| Compound | Space group | System | Method | Remark | Electron affinity [eV] | lab value |
|---|---|---|---|---|---|---|
| Be3ZnO4(010) slab | Amm2, orthorhombic | 17.0 Å film | PBE+D3 | - | 4.0 | - |
| 1T-tin diselenide | P-3m1, trigonal | 2D form, 4 layers | vdW-DF-cx | - | 5.4 | SnSe2 (P-3m1): electron affinity 5.18 eV (n-type) |
| beta-silicon carbide(110) slab | - | 15.4 Å film, hydrogen-capped | PBE0@PBE | - | 2.8 | - |
| Cd3Se2S | Cmc21 | (010) surface, 7.4 Å film | HSE06@PBE | - | 4.1 | - |
| CaAl2PbSi(11-20) slab | P3m1, trigonal | 4.3 Å film | LDA | - | 3.7 | - |
| In5P2As3 | R3m | (11-20) surface, 4.3 Å film | r2SCAN | - | 3.5 | - |
| gallium nitride(10-10) slab | - | 11.0 Å film | HSE06@PBE | - | 3.7 | electron affinity 4.06 eV ((10-10) face, scanning tunnelling spectroscopy in vacuum) |
| zinc silicon nitride(11-20) slab | R3m, rhombohedral | 4.6 Å film | PBE | - | 4.5 | - |
| BiI3-type ferric chloride | - | 2D form, 3 layers | r²SCAN+rVV10 | not the ground state | 6.6 | - |
| rock-salt potassium hydride(001) slab | - | 16.8 Å film | HSE06 | doubtful: the cell, or its vacuum, may be too small for this result | 0.8 | - |
| LiAgCl2(11-20) slab | R3m, rhombohedral | 4.0 Å film | HSE06 | - | 2.5 | - |
| Si3Ge2C3(110) slab | Fmm2, orthorhombic | 4.7 Å film | PBE | - | 4.3 | - |